4H-zinc sulfide | CHGNet 0.3.0+D3(BJ) (machine-learned potential) | volume 19.6 Å^3/atom; vs expt.: volume 19.81 Å³/atom (4-layer polytype, diffraction)
HfTi3O8 (C2/m), +1.2% (001) biaxial strain | DFT-PBE | cell length a 9.499 Å | b lattice parameter 6.165 Å | c 4.644 Å | calculated density 5.496 g/cm3 | mean nearest-neighbor separation 1.988 Å | shortest Ti–X distance (X in the first shell) 1.965 Å
InAl3P2As2 (Pm), +2.4% (001) biaxial strain | MS2 | orientationally averaged effective hole mass (harmonic average) 0.246 m₀
Al3GaSb4 (P-43m), -1% (001) biaxial strain | PET-OMAD-S (machine-learned potential) | ΔE vs. the undeformed cell 1.348 meV per atom | average in-plane stress (tensile positive) -0.770 GPa
ZrIn3N4 (Pm-3m) | MACE-MPA-0 (machine-learned potential) | volume 13.1 Å^3/atom
LaTiNO2 (I212121) | DFT-PBEsol (remark: doubtful) | orientationally averaged effective hole mass (harmonic average) 0.857 m₀
SnPtS3Se, 2D sheet, uniaxial strain of +6% parallel to the shortest primitive vector, no Poisson relaxation | DFT-PBE (remark: doubtful) | conduction band minimum below the vacuum level 5.07 eV
NaLiHg (P-6m2) | DFT-PBE | formation energy from the elements -0.19 eV atom⁻¹
Pb2HfTiO6 (Fm-3m) | SevenNet-l3i5 (machine-learned potential) (remark: without LO-TO splitting) | highest optical phonon frequency at Γ 802 cm^-1
Fe7Si4 (P-6m2) | DFT-r2SCAN | DOS within ~0.4 eV of EF 0.597 states/eV per atom | spin polarization near the Fermi level -33.02 % | maximum atom-resolved spin moment 2.693 μB
Mg4GeSiO8 (P3m1) | DFT-PBEsol | cell length a 5.968 Å | c 4.871 Å | calculated density 3.602 g/cm3 | mean nearest-neighbor separation 1.808 Å
Sc2In3BN6 (Cm) | DFT-PBE | volume 13.8 Å^3/atom
GeSiO4 (Cmmm), +1.2% uniaxial strain along [001] | DFT-PBEsol | theoretical electronic band gap 2.92 eV
TiIr3O8 (P2/m) | DFT (LDA) | shortest Ti–X distance (X in the first shell) 1.950 Å | maximum distance from Ti to its first-shell neighbors 1.971 Å
BaSrZrNbO6 (F-43m) | DFT-PBEsol | cell length a 8.195 Å | calculated density 6.097 g/cm3 | mean nearest-neighbor separation 2.196 Å | shortest Sr–X distance (X in the first shell) 2.897 Å | maximum distance from Sr to its first-shell neighbors 2.897 Å
BaCdF2Cl2 (R-3m) | PET-MAD-S 1.6 (machine-learned potential) | formation energy from the elements -2.37 eV atom⁻¹
zinc-blende tin carbide, uniaxial strain ∥ [110]: -1.6% | HSE06@PBE | theoretical electronic band gap 1.51 eV
TiNbO4 (P-4m2) | SevenNet-l3i5 (machine-learned potential) | formation energy from the elements -2.62 eV atom⁻¹
In2BSb3 (P-3m1) | DFT-PBEsol | lowest q = 0 optical phonon frequency ν_opt (minus sign if imaginary) 14.08 cm^-1
Ge2C3 (R3m), P = 2 GPa | GFN1-xTB (tight binding) | DOS within ~0.2 eV of EF 0.179 states/eV per atom
MoZrN2 (P-6m2) | DFT (LDA) | ΘD (elastic) 617.3 K
Mo6AgPt (Pm-3) | PET-OMAD-S (machine-learned potential) | Voigt–Reuss–Hill shear modulus 90.60 GPa | VRH Young's modulus 242.9 GPa | C11 448.3 GPa | C12 156.9 GPa | C44 65.27 GPa
La2YLuO6 (Pm), +0.8% (100) biaxial strain | DFT-PBE | maximum distance from Lu to its first-shell neighbors 2.699 Å | strain component in the direction normal to (100) -0.852 %
Ca2TiZrO6 (P4/mmm), at 8 GPa | DFT-PBEsol (remark: doubtful) | orientationally averaged effective hole mass (harmonic average) 1.214 m₀
ScPb2NbO6 (P4/mmm) | SevenNet-l3i5 (machine-learned potential) | volume 13.9 Å^3/atom
AlHfGeN (P-6m2), P = 1.5 GPa | rev-vdW-DF2 | volume 18.0 Å^3/atom
BaZrIn6 (P4/mmm) | revPBE | DOS within ~0.2 eV of EF 0.484 states/eV per atom
PtCo2Si3 (P4/mmm) | PET-OMat-S (machine-learned potential) | lowest q = 0 optical phonon frequency ν_opt (minus sign if imaginary) -68.51 cm^-1
niobium phosphide (I41md) | DFT-PBEsol (remark: doubtful: the k-mesh, or the interpolation on it, may be too coarse) | Voigt–Reuss–Hill shear modulus 82.93 GPa | VRH Young's modulus 218.7 GPa | C44 57.11 GPa | Poisson's ratio from the Hill-averaged bulk and shear moduli 0.319 | polycrystalline longitudinal sound velocity 6.865 km s⁻¹ | transverse elastic wave velocity in the polycrystal 3.540 km s⁻¹; vs expt.: C44 109 GPa (tetragonal non-centrosymmetric, single crystal, 77 K, ultrasound pulse-echo)
platinum diarsenide (P-3m1), input structure in space group C2/m | PBE+D3(BJ) | calculated density 10.60 g/cm3 | mean nearest-neighbor separation 2.533 Å | cell length a 3.573 Å | c 4.886 Å | shortest Pt–X distance (X any atom) 2.533 Å; vs expt.: PtAs2 (sperrylite, Pa-3): density 10.6 g/cm³
Mg2Zn2S3Se (P3m1), +1.6% biaxial strain in the (10-10) plane | revPBE+SOC | orientationally averaged effective hole mass (harmonic average) 0.592 m₀
WTaSTe3 (P3m1) | DFT (LDA) | DOS within ~0.2 eV of EF 0.699 states/eV per atom